First-principles data

PET-MAD-S 1.6 (machine-learned potential) gives hexagonal Mg-Lu compound MgLu (space group P-6m2, No. 187) a shear modulus (Hill average) of 14.24 GPa, a Young's modulus (Hill average) of 38.29 GPa, an elastic constant C11 of 54.21 GPa, an elastic constant C12 of 39.17 GPa, an elastic constant C13 of 23.37 GPa and an elastic constant C33 of 92.21 GPa.
GFN1-xTB (tight binding) gives SnSi7Ge8 (space group F-43m) a shear modulus (Hill average) of 35.57 GPa, a Young's modulus (Hill average) of 92.12 GPa, an elastic constant C11 of 110.3 GPa, an elastic constant C12 of 57.13 GPa, an elastic constant C44 of 43.21 GPa and a Poisson's ratio (Hill average) of 0.295.
r2SCAN gives tetragonal rubidium potassium bromide RbKBr2 (space group P4/mmm, No. 123) a shear modulus (Hill average) of 9.59 GPa, a Young's modulus (Hill average) of 24.43 GPa, an elastic constant C11 of 41.05 GPa, an elastic constant C12 of 6.10 GPa, an elastic constant C13 of 6.42 GPa and an elastic constant C33 of 41.66 GPa.
PBE gives Cd4Hg2S3Se3 (space group P3m1) a shear modulus (Hill average) of 15.12 GPa, a Young's modulus (Hill average) of 41.03 GPa, an elastic constant C11 of 72.69 GPa, an elastic constant C12 of 37.39 GPa and an elastic constant C13 of 32.75 GPa.
PET-OMAD-S (machine-learned potential) predicts that rocksalt SnAs has a shear modulus (Hill average) of 29.37 GPa, a Young's modulus (Hill average) of 77.20 GPa, an elastic constant C11 of 134.7 GPa, an elastic constant C12 of 36.55 GPa, an elastic constant C44 of 20.56 GPa and a Poisson's ratio (Hill average) of 0.314.
SevenNet-l3i5 (machine-learned potential) predicts that cubic chromium iron nickel sulfide CrFeNi4S8 (space group F-43m, No. 216) has a shear modulus (Hill average) of 20.40 GPa, a Young's modulus (Hill average) of 57.76 GPa, a highest zone-centre vibration of the computed cell of 375.3 cm⁻¹ and an energy of mixing from FeNi2S4 and CrNi2S4 in the Fd-3m structure of 10.28 meV/atom.
MACE-MPA-0 (machine-learned potential) gives SnSiGeO6 (space group P1) a shear modulus (Hill average) of 21.52 GPa, a Young's modulus (Hill average) of 52.04 GPa, a highest zone-centre vibration of the computed cell of 939.1 cm⁻¹, an energy of mixing from SnSi2O6 and SnGe2O6 in the C2 structure of 3.150 meV/atom, a Poisson's ratio (Hill average) of 0.209 and a longitudinal speed of sound in a polycrystal of 3.918 km/s.
PET-MAD-S 1.6+D3(BJ) (machine-learned potential) gives monoclinic Bi4S3Te3 (space group C2/m, No. 12) a shear modulus (Hill average) of 18.00 GPa and a Young's modulus (Hill average) of 45.50 GPa.
MACE-MPA-0+D3(BJ) (machine-learned potential) gives trigonal Ga2TeSe (space group P3m1, No. 156) a shear modulus (Hill average) of 18.56 GPa, a Young's modulus (Hill average) of 46.27 GPa, an elastic constant C11 of 70.75 GPa, an elastic constant C12 of 21.82 GPa, an elastic constant C13 of 14.42 GPa and an elastic constant C33 of 41.82 GPa.
SevenNet-l3i5+D3(BJ) (machine-learned potential) gives rhombohedral sodium tantalum oxide NaTaO3 (space group R3c, No. 161) (remark: doubtful: the cell is unstable against strain in DFT) a shear modulus (Hill average) of 48.38 GPa, a Young's modulus (Hill average) of 130.0 GPa, an elastic constant C11 of 251.1 GPa, an elastic constant C12 of 83.23 GPa, an elastic constant C13 of 86.86 GPa and an elastic constant C33 of 231.9 GPa.
PET-OMAD-S (machine-learned potential) gives Hf2ZrIn3C6 (space group P2/m) a shear modulus (Hill average) of 85.25 GPa, a Young's modulus (Hill average) of 220.6 GPa, a highest zone-centre vibration of the computed cell of 611.4 cm⁻¹ and an energy of mixing from ZrInC2 and HfInC2 in the P2/m structure of -1.651 meV/atom.
MACE-MPA-0 (machine-learned potential) gives tetragonal hafnium titanium nitride HfTi4N5 (space group I4/m, No. 87) a shear modulus (Hill average) of 147.9 GPa, a Young's modulus (Hill average) of 371.8 GPa, an elastic constant C11 of 484.8 GPa, an elastic constant C12 of 146.6 GPa, an elastic constant C13 of 123.8 GPa and an elastic constant C33 of 535.6 GPa. Experimentally, Ti0.8Hf0.2N (alloy, Fm-3m) has a Young's modulus of 447 GPa (film, Berkovich nanoindentation).